Computed values

## RuVCN (P3m1, No. 156), W_V center (next to 6 N), 1 in 8
PBE results
remark: doubtful: the average over energy may be far from the value at the Fermi level itself, and can even change the other way
DOS near EF (about ±0.4 eV): 0.596 states/eV per atom

## CsCuO (Cmcm), (100) surface, 5.9 Å film
PBEsol results
theoretical minimum direct band gap: 0.730 eV

## AlTaO4 (C2/m)
SevenNet-0 (machine-learned potential) results
cell volume per atom: 12 A^3/atom
lab value: volume = 11.73 Å³/atom (diffraction)

## K2NaAlH6 (Fm-3m)
PBEsol results
theoretical bandgap energy: 2.3 eV

## Li2TaNbO6 (R-3), (11-20) surface, 10.4 Å film
HSE06@PBE results
EA: 2.9 eV

## WMoO6 (Pmn21, No. 31), two-dimensional structure, 1 layer
r²SCAN0 results
theoretical minimum direct band gap: 4.386 eV

## In2CTe (R3m, No. 160)
PET-OMat-S (machine-learned potential) results
lowest ω_opt(Γ) (< 0 if imaginary): 53.49 cm⁻¹

## Mo2SSe3 (P-6m2, No. 187), I_Se center (site 1 of 3), 5.56% I
PBE+D3(BJ) results
remark: doubtful
net spin magnetisation per cell: 0.249 Bohr magnetons
maximum site-projected spin moment: 0.053 Bohr magnetons